| Compound | Symmetry | Method | Formation energy [eV/atom] | observed |
|---|---|---|---|---|
| CsAg₂F₇ | Pbcn | DFT-r2SCAN | -1.59 | - |
| phosphoryl nitride | Cc | DFT-r2SCAN | -1.26 | PON (alloy, I-42d): formation enthalpy -371.7 kJ/mol, or -1.284 eV/atom (298 K, high-temperature solution calorimetry in sodium molybdate melt) |
| Mn2NBr | R-3m | DFT-r2SCAN | -0.61 | - |
| TaBP | Pnma | DFT-PBE | -0.41 | - |
| IrSbP | P2₁/c | r2SCAN+rVV10 | -0.64 | - |
| LaMgAg₂ | Fm-3m | DFT-PBE | -0.28 | - |
| LaMn₂P₂ | I4/mmm | DFT-r2SCAN | -1.05 | - |
| Na2S | I41/acd | DFT-r2SCAN | -1.19 | Na2S (cubic, Fm-3m): formation enthalpy -372 kJ/mol (298 K) |